Computed values

## ordered GaTe<sub>0.25</sub>Se<sub>0.375</sub>S<sub>0.375</sub> (P1), neutral missing Ga atom (v<sub>Ga</sub>) (site 5 of 8), 32-atom cell, chemical potentials of the pure elements
rMS-RPBEl results
remark: doubtful: it includes the strain energy of another functional's geometry
formation energy E<sub>f</sub>: 1.94 eV

## Ag<sub>2</sub>Cr<sub>3</sub>TaS<sub>8</sub> (R-3m), neutral missing Cr atom (v<sub>Cr</sub>), calculated in a cell of 28 atoms
PBEsol+DMFT results
largest long-lived d-shell local moment in the paramagnetic state: 3.142 Bohr magnetons
maximum equal-time d-shell moment: 3.362 Bohr magnetons

## dinickel silicide (Pmmn)
r2SCAN meta-GGA results
V/N: 10.8 Å3/atom
measured: Ni2Si (P63/mmc): volume 10.22 Å³/atom (diffraction)

## Ba2MoWO6 (Fm-3m)
LAK results
calculated band gap: 0.00 eV

## WAs2 (Cmc21)
HSE06 hybrid DFT results
DOS near E<sub>F</sub> (about ±0.2 eV): 0.122 states/eV per atom

## Ba<sub>2</sub>PbF<sub>6</sub> (Immm), (100) face, 6.4 Å thick layer
HISS results
calculated min. direct gap: 6.653 eV

## FePt2Ni8, (100) film, about 12 Å thick (on the ordered crystal's own axes), with Mn for the outermost Pt
DFT (PBEsol) results
WF: 4.10 eV

## Cs<sub>4</sub>IrO<sub>4</sub> (C2/m)
r2SCAN meta-GGA results
maximum local spin moment: 1.671 Bohr magnetons

## Hf<sub>3</sub>Ta<sub>2</sub>Ge<sub>3</sub> (P6<sub>3</sub>/mcm), neutral missing Hf atom (v<sub>Hf</sub>), calculated in a cell of 32 atoms
r2SCAN meta-GGA results
DOS near E<sub>F</sub> (about ±0.4 eV): 0.426 states/eV per atom

## Ca<sub>2</sub>N<sub>2</sub>I (C2/c), (010) face, 6.1 Å thick layer
r2SCAN meta-GGA results
WF: 2.51 eV

## Y2PdAuAl4 (Amm2), (010) surface, 4.3 Å film
r2SCAN+rVV10 results
WF: 4.05 eV

## Ag<sub>8</sub>Sn<sub>3</sub> (C2/m)
DFT (PBEsol) results
DOS near E<sub>F</sub> (about ±0.4 eV): 0.306 states/eV per atom
shear modulus (VRH average): 21.74 GPa
Hill-averaged Young's modulus: 60.66 GPa
Poisson's ratio from the Hill-averaged bulk and shear moduli: 0.395
v<sub>L</sub> (polycrystal): 3.548 km s⁻¹
shear sound speed (polycrystalline): 1.477 km s⁻¹

## ordered Sn<sub>0.0625</sub>Si<sub>0.4375</sub>Ge<sub>0.5</sub> (Amm2), neutral Sn on the Si site (Sn<sub>Si</sub>) (site 2 of 4), 32-atom cell, chemical potentials of the pure elements
r2SCAN meta-GGA results
formation energy E<sub>f</sub>: 0.34 eV

## hexagonal ZrO (P-62m), (10-11) surface, 7.8 Å film
r2SCAN meta-GGA results
DOS near E<sub>F</sub> (about ±0.2 eV): 0.294 states/eV per atom

## FeCo<sub>2</sub> (C2/m), (110) face, 10.2 Å thick layer
DFT (PBEsol) results
DOS near E<sub>F</sub> (about ±0.2 eV): 1.051 states/eV per atom
maximum local spin moment: 2.891 Bohr magnetons

## Ti<sub>4</sub>PdS<sub>8</sub> (C2/m), Br replacing S (Br<sub>S</sub>) (site 1 of 3), 1 out of 16
PET-OMat-S (machine-learned potential) results
substitutional energy: -0.05 eV